When hexagonal close-packed Ni is calculated with r2SCAN meta-GGA, the DOS near E$_{F}$ (about ±0.2 eV) is 1.635 states/eV per atom, the spin polarization ratio near the Fermi energy is -82.43 % and the maximum local spin moment is 0.737 μB. In the lab, Ni (Fm-3m) shows an ordered moment of 0.62 μB (for Ni, neutron scattering).
We ran r2SCAN meta-GGA on neutral V$_\text{Ta}$ (site 2 of 2) in WTaN$_{2}$ in Pmm2 (calculated in a cell of 24 atoms) and found that its DOS near E$_{F}$ (about ±0.4 eV) is 0.265 states/eV per atom.